Simulation summary

Formula  Space group  System  Functional  Remark  Result  experimental value
HfZr  P-6m2  +3% biaxial strain in the (0001) plane, other dimensions held  DFT-PBEsol  -  average nearest-neighbour interatomic distance 3.158 Å; distance from zirconium to the closest atom in its first coordination shell 3.158 Å; maximum first-shell bond length around zirconium 3.264 Å  -
WGeSi  I4mm, no. 107  ε_biax = -1% in the (001) plane  PET-OMat-S (machine-learned potential)  -  volume 14.3 Å^3/atom  -
FeNiB2  Amm2, no. 38  ε_biax = -1.5% in the (001) plane  PW91  -  magnetization M 0.24 μ_B/atom  -
Sc2Pd3Al3  P-4m2, no. 115  +2.25% (001) biaxial strain, out-of-plane dimension fixed  DFT-r2SCAN  -  calculated Eg 0.00 eV  -
hcp Ru  -  -  DFT-PBE  -  lowest q = 0 optical phonon frequency ν_opt (minus sign if imaginary) 188.1 1/cm  -
LiPbAlP2  Pmmm, no. 47  in the unit cell of LiPbAlAs2  DFT-PBEsol  -  density of electronic states g(E) within roughly 0.2 eV on either side of the Fermi level 0.545 states/eV per atom  -
PbSe  -  sheet  DFT-PBE  -  ionisation energy 4.49 eV  -
TaSbO5  I4mm, no. 107  at 12 GPa  DFT-PBEsol  -  volume 16.9 Å^3/atom  -
Pt2NiCu3  P-3m1, no. 164  ε_biax = -1% in the (0001) plane  DFT-PBE  -  density of electronic states g(E) within roughly 0.2 eV on either side of the Fermi level 0.791 states/eV per atom; spin polarization near EF -48.41 %; maximum local spin moment 0.692 μB; ΔE vs. the undeformed cell 2.915 meV/atom; average of the two in-plane principal stresses (tension taken as positive) -3.590 GPa  -
B1 CaTe  -  -  DFT-PBEsol  -  bulk modulus B0 41 GPa  bulk modulus = 42 GPa (NaCl type, mean cation polyhedral modulus, equals crystal's by symmetry)
Ca2NiVO6  Fm-3m, no. 225  -  DFT-r2SCAN  -  maximum local spin moment 1.030 μB  -
Si3CGe2  Imm2  +1% uniaxial strain along [010]  DFT-PBE  -  lattice constant a 3.639 Å; lattice parameter b 11.14 Å; lattice constant c 5.187 Å; D_calc 3.815 g/cm³; average nearest-neighbour interatomic distance 2.098 Å; distance from germanium to the closest atom in its first coordination shell 2.373 Å  -
zinc-blende GaSb  -  -  DFT-r2SCAN  -  shear modulus (VRH average) 31.86 GPa; E_VRH 79.32 GPa; elastic stiffness coefficient c11 83.13 GPa; elastic stiffness coefficient c12 36.22 GPa; elastic stiffness coefficient c44 39.10 GPa  shear modulus = 34.2 GPa (isotropic average of measured elastic constants), Young's modulus = 88 GPa (zincblende, isotropic polycrystal average), C11 = 90.89 GPa (zinc blende), C12 = 40.4 GPa (cubic, 298 K), C44 = 43.2 GPa (ZnS type, single crystal, adiabatic)
ordered KCl0.8I0.2  P4/mmm, no. 123  -  DFT-PBE  -  shear modulus (VRH average) 5.48 GPa; E_VRH 14.41 GPa; elastic stiffness coefficient c11 21.09 GPa; elastic stiffness coefficient c12 10.63 GPa; elastic stiffness coefficient c13 3.96 GPa  -
Pd3Al  Pm-3m, no. 221  -  DFT (LDA)  -  density of electronic states g(E) within roughly 0.2 eV on either side of the Fermi level 0.785 states/eV per atom; mean magnitude of the group velocity on the Fermi surface 3.617 10⁵ m/s  -
AuAl  Pnma  -  DFT-PBEsol  -  density of electronic states g(E) within roughly 0.2 eV on either side of the Fermi level 0.240 states/eV per atom; melting temperature Tm 869.0 K  -
FeCo9  P-6m2, no. 187  under uniaxial strain of +1.5% in the [1-100] direction  SevenNet-0 (machine-learned potential)  -  ΔE vs. the undeformed cell 1.064 meV/atom; tension-positive uniaxial stress 2.129 GPa  -
ordered Ba2ZnAs0.5P0.5Bi  Cm, no. 8  +3% (001) biaxial strain, out-of-plane dimension fixed  PBE+D3(BJ)  -  electron effective mass 0.84 m₀  -
ordered NiGe0.25Si0.75  R3, no. 146  ε_biax = -0.5% in the (0001) plane  PW91  -  density of electronic states g(E) within roughly 0.2 eV on either side of the Fermi level 0.358 states/eV per atom  -
YHg  Fm-3m, no. 225  -  DFT (LDA)  -  density of electronic states g(E) within roughly 0.2 eV on either side of the Fermi level 1.275 states/eV per atom; mean magnitude of the group velocity on the Fermi surface 3.977 10⁵ m/s; E − E(CsCl-type) 276.7 meV/atom  -
TiMoCSn  Pmm2, no. 25  -  DFT-PBE  -  density of electronic states g(E) within roughly 0.2 eV on either side of the Fermi level 1.123 states/eV per atom; mean magnitude of the group velocity on the Fermi surface 2.295 10⁵ m/s  -
TaReSe3Te  P3m1, no. 156  -  DFT (LDA)  doubtful: it includes the strain energy of another functional's geometry  enthalpy of formation -0.37 eV per atom  -
GePb5C5Sn  Cm, no. 8  ε_biax = +3% in the (001) plane  PET-OMAD-S (machine-learned potential)  -  volume 20.6 Å^3/atom  -
Li6ZnCl8  Fm-3m, no. 225  -  DFT (LDA)  -  enthalpy of formation -1.88 eV per atom  -